First-principles data

DFT (r2SCAN) run on Pa₈Ni₆In (R3̄) finished: total magnetic moment per atom = 0.00 μ_B/atom
DFT (r2SCAN) run on Co5Se6 (R-3) finished: total magnetic moment per atom = 0.07 μ_B/atom
DFT (r2SCAN) run on TbHO (Pnma) (remark: 4f levels left out) finished: calculated Eg = 3.24 eV
DFT-PBEsol run on α-NaAlO₂ (R3̄m) finished: total magnetic moment per atom = 0.00 μ_B/atom
DFT (r2SCAN) run on Zr₂Hg₃Cd₃ (R3̄m) finished: ΔHf = -0.14 eV/atom
DFT-PBE run on K3Mn2Sb2As2 (P4mm) finished: volume = 33.0 A^3/atom
DFT-PBE run on Sc2IrPt3Ga2 (Pn-3m) finished: ΔHf = -0.87 eV/atom
DFT (r2SCAN) run on wurtzite CrN (P63mc) finished: ρ = 5.05 g/cc, formation energy ΔEcp relative to the most competing phases = 315 meV/atom, E_coh per atom = 4.69 eV/atom, DOS at EF = 0.39 per eV per atom [experimental value: CrN (B1, Fm-3m): density = 6.1 g/cm³ (X-ray density); CrN (NaCl type, Fm-3m): cohesive energy = 5.14 eV per atom]
DFT (r2SCAN) run on Sc₂FeGa (Fm3̄m) finished: largest site-resolved magnetic moment = 2.69 μ_B, μ0M = 0.00 T, magnitude of the spin polarisation of the Fermi-level density of states = 0.0 %
DFT (r2SCAN) run on LiClO₃ (P1) finished: ρ = 2.35 g/cc, formation energy ΔEcp relative to the most competing phases = 141 meV/atom, E_coh per atom = 2.98 eV/atom [experimental value: LiClO3 (phase not stated): density = 2.631 g/cm³ (293 K)]
r²SCAN+rVV10 run on Cu₃BrCl₂ (P4₂/mmc) finished: total magnetic moment per atom = 0.00 μ_B/atom
DFT-PBE run on HfPtCu (Cmcm), compare: elements finished: PBE-optimized volume = 16.80 A^3/atom, GGA-PBE formation energy E_form = -0.765 eV/atom
r²SCAN+rVV10 run on InTaS₃I (Cmc2₁) finished: volume = 27.8 A^3/atom
hybrid DFT (HSE06) run on Cs₂PtH₄ (P4₂/mnm) finished: calculated smallest direct gap = 4.43 eV
r²SCAN+U run on Sr₃Fe₃W₂O₁₂ (C2) finished: volume = 12.3 A^3/atom
hybrid DFT (HSE06) run on Sb2Te2Se (P-3m1) finished: calculated smallest direct gap = 0.45 eV [experimental value: Sb2Te2Se (alloy, R-3m): band gap = 0.42 eV (98 K, FTIR)]